Simulation summary

Crystal; Space group; Case; expt.; Functional; Remark; Result
GaTaO4; C2/m; (001) surface, 12.8 Å film; bulk GaTaO4 (P2/c): band gap 4.61 eV (powder, diffuse reflectance); DFT-PBEsol; -; calculated E_g 3.61 eV
La₂Rh₂Pd; -; (100) film, thickness t ≈ 9 Å (ordered-cell indices); -; DFT-r2SCAN; -; density of states within about 0.2 eV of the Fermi energy 0.596 states/eV per atom
rhombohedral Cr₃Fe; #166; (0001)-oriented surface, film 5.6 angstroms in thickness; -; DFT-PBEsol; doubtful; "average distance from each atom to its closest neighbor 2.325 Å; slab thickness d between the centres of the outermost atoms 4.628 Å; shortest nearest-neighbor distance 2.292 Å"
monoclinic InSbS; #8; sheet, layer number N = 1; -; DFT (LDA); -; electron band mass 0.71 m₀
rhombohedral Hf₂Zr₅C₇; #166; neutral point defect Vac_Zr (site 1 of 3), 42-atom simulation cell; -; r2SCAN+SOC; -; density of states within about 0.4 eV of the Fermi energy 0.262 states/eV per atom
monoclinic PdAu₂Sn₂Sb₂; #12; (1 1 0)-oriented surface, film 11.9 angstroms in thickness; -; DFT-PBEsol; -; calculated E_g 0.00 eV
tetragonal Y₃Ru₂Au; #123; -; -; r2SCAN+D3(BJ)+SOC; -; average volume per atom 20.3 Å³/atom
triclinic MgCd₂SeTe₂; #1; -; -; B3LYP; -; "calculated largest gap near E_F 2.149 eV; calculated occupied-unoccupied gap 2.149 eV"
tetragonal Cu₂ZnI₄; #121; (1 0 1)-oriented surface, film 21.3 angstroms in thickness; Cu2ZnI4 (I-42m): band gap 3.1 eV (film, optical absorption); MS-PBEl; -; calculated minimum vertical band gap 2.081 eV
Ba5Au2O8; I4/mmm; neutral O interstitial, 30-atom cell; -; r2SCAN+SOC; doubtful: the moment doesn't fit the electron count, so bands are partly filled on this k-mesh; "total spin moment per cell 1.528 μB; maximum site-projected spin moment 0.666 μB; largest magnitude of the atomic orbital moment μ_L 0.010 μB"
Mg2Pd3Sn; P-3m1; (11-20) surface, 11.3 Å film; -; PET-MAD-S 1.6 (machine-learned potential); -; surface formation energy 1.06 J/m^2
orthorhombic B₂Al₃N₅; #44; -; -; DFT-PBEsol; -; Debye temperature from elastic wave velocities 1117 K